Simulation summary

[DFT-r2SCAN] epsilon-indium monoselenide (P-6m2, No. 187), uniaxial strain ε = -3% along [0001]: calculated E_gap = 0.6 eV [experiment: unstrained InSe (P-6m2): band gap 1.31 eV (4 K, near-band-edge photoluminescence peak)]
[SevenNet-0 (machine-learned potential)] CuRh2Zn (I-4m2, No. 119): bulk elastic modulus = 204 GPa
[PET-OMAD-S (machine-learned potential)] La2GaSi3 (Pmm2, No. 25): min. optical phonon freq. at Γ (imag. as negative) = -50.45 cm-1
[r²SCAN+SOC] Ta2CrCo (Fm-3m): N(E) within ~0.2 eV of EF = 0.521 states/eV per atom, maximum local spin moment = 1.403 μ_B, largest single-atom μ_orb (magnitude) = 0.084 μ_B
[DFT-r2SCAN] Mn3HgTe4 (R3m, No. 160) (remark: not the ground state): net magnetic moment μ = 1.9 Bohr magnetons per atom
[WC] Ca2La4Sn2AsN (I4/mmm): enthalpy of formation = -0.9 eV atom⁻¹
[DFT-PBEsol] ordered Hf0.25Zr0.75O2 (C222, No. 21) (remark: without LO-TO splitting): top zone-centre optical mode = 785 cm-1
[DFT-PBEsol] K4SiCN4 (C2/m, No. 12): min. optical phonon freq. at Γ (imag. as negative) = 70.76 cm-1
[DFT (LDA)] Be2SbN3 (Cmc21, No. 36): directional harmonic mean hole mass ⟨1/mh*⟩⁻¹ = 0.580 m_e
[PET-OMAD-S (machine-learned potential)] Zr5AlC2 (P-6m2, No. 187): enthalpy of formation = -0.6 eV atom⁻¹
[optB88-vdW] Au3Ag3Al2 (P-62m) (remark: doubtful: it includes the strain energy of another functional's geometry): enthalpy of formation = -0.2 eV atom⁻¹
[SG4] AgHg2GaTe4 (I-42m, No. 121): bulk elastic modulus = 45 GPa